Computed values

crystal & symmetry & case & functional & result & experiment \\
\hline
orthorhombic AuAg & Pmmn & - & r2SCAN+SOC & density of electronic states g(E) within roughly 0.2 eV on either side of the Fermi level 0.246 states/eV per atom; average band velocity magnitude at E$_{F}$ 11.68 10⁵ m/s & - \\
Ta2MoSe4Te2 & P3m1 & -3.6% uniaxial strain along [11-20] & rVV10 & density of electronic states g(E) within roughly 0.2 eV on either side of the Fermi level 0.627 states/eV per atom; ΔE vs. the undeformed cell 12.10 meV per atom; tension-positive uniaxial stress -4.527 GPa & - \\
tetragonal Sc$_{3}$Zr & P4/mmm & - & SCAN+rVV10 & density of electronic states g(E) within roughly 0.2 eV on either side of the Fermi level 1.480 states/eV per atom; average band velocity magnitude at E$_{F}$ 2.325 10⁵ m/s & - \\
CaAgCu & P4/nmm & on the lattice of CaMgCu & AM05 & density of electronic states g(E) within roughly 0.2 eV on either side of the Fermi level 0.473 states/eV per atom & - \\
tetragonal Ta$_{4}$Au & I4/m & (110) in-plane biaxial strain of +2%, no out-of-plane cell relaxation & hybrid DFT (HSE06) & density of electronic states g(E) within roughly 0.2 eV on either side of the Fermi level 0.706 states/eV per atom; ΔE vs. the undeformed cell 19.15 meV per atom; average of the two in-plane principal stresses (tension taken as positive) 8.147 GPa & - \\
rhombohedral Zn$_{3}$Cd & R-3m & fixed Zn$_{3}$In cell & hybrid DFT (HSE06) & density of electronic states g(E) within roughly 0.2 eV on either side of the Fermi level 0.338 states/eV per atom & - \\
tetragonal LaMnSi & P4/nmm & fixed LaMnGe cell & TM & density of electronic states g(E) within roughly 0.2 eV on either side of the Fermi level 0.669 states/eV per atom; spin polarization near the Fermi level -73.92 %; highest spin magnetic moment among all atomic sites 2.010 Bohr magnetons & unstrained LaMnSi (P4/nmm): ordered moment = 3.27 μB (powder, for Mn, 1.4 K, neutron diffraction) \\
orthorhombic CuGe$_{2}$Bi$_{3}$ & Imm2 & - & r2SCAN+SOC & density of electronic states g(E) within roughly 0.2 eV on either side of the Fermi level 0.187 states/eV per atom & - \\
tetragonal TiPd$_{2}$Sb & P4/mmm & - & BLYP & density of electronic states g(E) within roughly 0.2 eV on either side of the Fermi level 0.774 states/eV per atom; average band velocity magnitude at E$_{F}$ 2.770 10⁵ m/s & - \\
cubic MnRhTe & F-43m & - & LDA+SOC & density of electronic states g(E) within roughly 0.2 eV on either side of the Fermi level 0.425 states/eV per atom; highest spin magnetic moment among all atomic sites 3.604 Bohr magnetons; highest atom-resolved orbital moment m$_{L}$ in absolute value 0.040 Bohr magnetons & - \\
rhombohedral Mg$_{4}$Cu$_{2}$In & R-3m & - & DFT (r2SCAN) & density of electronic states g(E) within roughly 0.2 eV on either side of the Fermi level 0.331 states/eV per atom & - \\
Nb3Ru4Cu & I4/mmm & - & LDA (VWN) & density of electronic states g(E) within roughly 0.2 eV on either side of the Fermi level 0.369 states/eV per atom & - \\
tetragonal Pd$_{5}$CdAs & P4/mmm & - & MS-PBEl & density of electronic states g(E) within roughly 0.2 eV on either side of the Fermi level 0.375 states/eV per atom & - \\
Sr2Cu2Al & Immm & - & HSE12s & density of electronic states g(E) within roughly 0.2 eV on either side of the Fermi level 0.466 states/eV per atom & - \\
monoclinic La$_{2}$AgAuIn$_{2}$Ga$_{4}$ & C2 & biaxial ε$_{∥}$ = +1.6%, (001) plane & hybrid DFT (HSE06) & density of electronic states g(E) within roughly 0.2 eV on either side of the Fermi level 0.204 states/eV per atom; average of the two in-plane principal stresses (tension taken as positive) 2.223 GPa & - \\
tetragonal ScZrZnCd & I4/mmm & - & r2SCAN+SOC & density of electronic states g(E) within roughly 0.2 eV on either side of the Fermi level 0.870 states/eV per atom & - \\
orthorhombic Ni$_{3}$S & Cmcm & - & DFT (r2SCAN) & density of electronic states g(E) within roughly 0.2 eV on either side of the Fermi level 0.815 states/eV per atom; Hill shear modulus 56.45 GPa; Young's modulus E in the Hill approximation 150.2 GPa; Poisson's ratio (Hill) 0.331; speed of sound (longitudinal, polycrystalline) 5.483 km/s; transverse acoustic velocity v$_{T}$ in polycrystalline form 2.758 km/s & - \\
trigonal TaNb$_{2}$VC$_{4}$ & P3m1 & fixed TaNb$_{2}$SiC$_{4}$ cell & DFT-PBEsol & density of electronic states g(E) within roughly 0.2 eV on either side of the Fermi level 0.408 states/eV per atom & - \\
trigonal LaSc$_{2}$S$_{3}$ & P-3m1 & - & DFT (LDA) & density of electronic states g(E) within roughly 0.2 eV on either side of the Fermi level 0.491 states/eV per atom & - \\
tetragonal Ba$_{2}$InO$_{4}$ & I4/mmm & - & AM05 & density of electronic states g(E) within roughly 0.2 eV on either side of the Fermi level 1.381 states/eV per atom & - \\
rhombohedral Zr$_{3}$CN & R32 & - & LAK & density of electronic states g(E) within roughly 0.2 eV on either side of the Fermi level 0.715 states/eV per atom & - \\
trigonal Si$_{2}$CGe & P3m1 & (0001) in-plane biaxial strain of +2.4%, no out-of-plane cell relaxation & GFN1-xTB (tight binding) & density of electronic states g(E) within roughly 0.2 eV on either side of the Fermi level 0.060 states/eV per atom; ΔE vs. the undeformed cell 13.87 meV per atom; average of the two in-plane principal stresses (tension taken as positive) 5.299 GPa & - \\
rhombohedral NiCoS$_{2}$ & R-3m & - & AM05 & density of electronic states g(E) within roughly 0.2 eV on either side of the Fermi level 0.820 states/eV per atom; average band velocity magnitude at E$_{F}$ 2.124 10⁵ m/s; spin polarization near the Fermi level -39.23 %; highest spin magnetic moment among all atomic sites 0.543 Bohr magnetons & - \\
trigonal Zr$_{2}$VC$_{3}$ & P-3m1 & fixed Ta$_{2}$VC$_{3}$ cell & DFT-PBEsol & density of electronic states g(E) within roughly 0.2 eV on either side of the Fermi level 0.377 states/eV per atom; direction-averaged ω$_{p}$ 3.978 eV; in-plane Drude plasma frequency 3.571 eV; intraband plasma frequency ω$_{p}$ (E ∥ c) 4.686 eV; ρ × λ (directional average) 12.55 10⁻¹⁶ Ω m²; ρλ perpendicular to the c-axis 15.87 10⁻¹⁶ Ω m² & - \\